PBE run on orthorhombic Ti₄V₃Mn₅ (Amm2) finished: cell length a = 7.884 Å, cell length b = 4.856 Å, length of lattice vector c = 8.433 Å
PBE+D3(BJ) run on InVN2Cl2 (Cm) finished: cell length a = 17.04 Å, cell length b = 3.322 Å, length of lattice vector c = 3.976 Å, mass density = 3.905 g/cm^3, average nearest-neighbor distance = 2.066 Å, conventional-cell β = 90.47 °
PBE run on wurtzite LiCl, under uniaxial strain of -0.8% in the [0001] direction finished: cell length a = 3.932 Å, length of lattice vector c = 6.227 Å, mass density = 1.688 g/cm^3, average nearest-neighbor distance = 2.384 Å, shortest bond length from Li to its first coordination sphere = 2.384 Å, longest Li–X distance (X = first-shell neighbor) = 2.386 Å; vs observed: LiCl (P63mc): a = 3.852, c = 6.118 Å (film, 223 K, powder X-ray diffraction); unstrained LiCl (Fm-3m): density = 2.068 g/cm³ (single crystal, 295 K)
PBE+D3(BJ) run on hexagonal PbCdSSe (P6̄m2), at a pressure of 3 GPa finished: cell length a = 4.658 Å, length of lattice vector c = 12.47 Å, mass density = 6.104 g/cm^3, average nearest-neighbor distance = 2.637 Å, shortest bond length from S to its first coordination sphere = 2.580 Å, longest S–X distance (X = first-shell neighbor) = 2.692 Å
r2SCAN run on trigonal ordered ZnS₀.₅Se₀.₅ (P3m1), +1% isotropic strain within the (112̄0) plane finished: cell length a = 3.929 Å, length of lattice vector c = 19.37 Å, mass density = 4.695 g/cm^3, average nearest-neighbor distance = 2.379 Å, shortest bond length from Se to its first coordination sphere = 2.428 Å, longest Se–X distance (X = first-shell neighbor) = 2.475 Å
rev-vdW-DF2 run on Sn2Cd2SeTe3 (Pmm2), +1.2% uniaxial strain along [001] finished: cell length a = 4.296 Å, cell length b = 12.33 Å, length of lattice vector c = 4.391 Å, mass density = 6.599 g/cm^3, average nearest-neighbor distance = 2.996 Å, shortest bond length from Sn to its first coordination sphere = 2.896 Å
PBEsol run on AlGa2N3 (Cmc21) finished: cell length a = 9.471 Å, cell length b = 5.465 Å, length of lattice vector c = 5.127 Å, mass density = 5.217 g/cm^3, average nearest-neighbor distance = 1.907 Å, shortest bond length from N to its first coordination sphere = 1.888 Å
r2SCAN run on Pb8S7Se (P2/m) finished: cell length a = 7.350 Å, cell length b = 4.243 Å, length of lattice vector c = 14.07 Å, mass density = 7.535 g/cm^3, average nearest-neighbor distance = 2.990 Å, conventional-cell β = 100.0 °